Computed values

CdCl2-type MgCl2, biaxial ε∥ = +2.4%, (0001) plane by PBE+D2 (remark: without LO-TO splitting) => maximum zone-center phonon frequency (no LO-TO splitting) 319 cm^-1
Mn2V3Ba5O15 (space group P-3m1, No. 164) by PBE+U => cell parameter a 5.743 Å, c-axis length 11.87 Å
CaCu5-type LaCu5 (space group P6/mmm) by rSCAN => atomic volume 15.6 Å³/atom
InScAl2N4 (space group Pmm2) by GGA-PBE => conduction-band effective mass 0.21 mₑ
AlIn2SbAs2 (space group Imm2, No. 44), in the In2GaSbAs2 lattice by PET-OMat-S (machine-learned potential) => softest optical mode frequency at q = 0 (negative if unstable) 53.36 cm^-1
Pd (space group Fm-3m, No. 225) by r²SCAN => atomic volume 15.0 Å³/atom [experiment: volume = 14.71 Å³/atom (diffraction)]
SiZrGe2O8 (space group Pmm2) by MACE-MPA-0 (machine-learned potential) (remark: doubtful: it includes the strain energy of another functional's geometry) => formation energy -2.18 eV per atom
cubic perovskite SnCaO3 by PET-OMAD-S (machine-learned potential) => softest optical mode frequency at q = 0 (negative if unstable) -143.4 cm^-1